First-principles data

Q: What does DFT (PBEsol) give for Nb2Hf2GeSi (space group P4mm, No. 99)?
A: The volume is 17.5 Å³ per atom.

In the lab, unstrained LaInO3 (Pnma) shows a volume of 13.97 Å³/atom (295 K, diffraction).
Task: estimate the DFT (PBEsol) result for LaInO3 (space group P63/mmc) (-3% uniaxial strain along [11-20]).
Answer: volume 15.3 Å³ per atom

Task: estimate the HSEsol result for Ti4Ni4In2BiSb (space group I-4, No. 82) (biaxially strained by -1.5% in the (001) plane).
Answer: volume 16.5 Å³ per atom

Task: estimate the PET-OMat-S (machine-learned potential) result for Zn5CdO6 (space group R32, No. 155).
Answer: volume 12.6 Å³ per atom